Simulation summary

formula, symmetry, case, functional, result, experiment
K2AgInF6, Fm-3m, -, r2SCAN meta-GGA, mean atomic volume 17.1 Å³/atom, -
Cu2Br3I, P-6m2, -, DFT-LDA, mean atomic volume 25.2 Å³/atom, -
15R-zinc(II) sulfide, R3m, -, Stillinger-Weber (force field), mean atomic volume 19.7 Å³/atom, "volume 19.85 Å³/atom (15-layer polytype, diffraction)"
ScCdInO4, R3m, -, MACE-MPA-0+D3(BJ) (machine-learned potential), isotropic shear modulus μ (Hill approximation) 32.63 GPa; aggregate Young's modulus Y (VRH) 90.55 GPa; elastic stiffness coefficient c11 199.8 GPa; elastic stiffness coefficient c12 126.0 GPa; elastic stiffness coefficient c13 85.22 GPa; elastic stiffness coefficient c33 215.6 GPa, -
GeSnO3, Pm-3m, -, GGA-PBEsol, isotropic shear modulus μ (Hill approximation) 76.82 GPa; aggregate Young's modulus Y (VRH) 200.2 GPa; elastic stiffness coefficient c11 316.5 GPa; elastic stiffness coefficient c12 95.61 GPa; elastic stiffness coefficient c44 60.03 GPa, -
RhSb3, Im-3, -, optB88-vdW, mean atomic volume 26.8 Å³/atom, volume 24.59 Å³/atom (diffraction)
ilmenite LN, -, -, r2SCAN meta-GGA, calculated direct band gap 4.367 eV, "LiNbO3 (R3c): smallest direct gap 3.9 eV (single crystal, 298 K, direct transition)"
Ti5Sn3, P63/mcm, -, GGA-PBE, mean atomic volume 19.2 Å³/atom, volume 19.13 Å³/atom (diffraction)
Rb2SiBrI5, I4mm, -, DFT-LDA, mean atomic volume 35.1 Å³/atom, -
ReBiO4, Cmcm, -, DFT-LDA, cell length a 3.831 Å; b-axis length 14.96 Å; cell length c 5.468 Å; density ρ 9.731 g/cc; average nearest-neighbor distance ⟨dNN⟩ 1.987 Å; shortest Re–neighbor distance in the first coordination shell 1.859 Å, "a = 3.839, b = 14.914, c = 5.534 Å (diffraction, on the paper's own axes)"
MoSeTe, -, sheet, GGA-PBEsol, mean 2D Young's modulus 113.7 N/m, -
GaAl2As3, P3m1, -, HSE06@PBE, calculated direct band gap 1.894 eV, -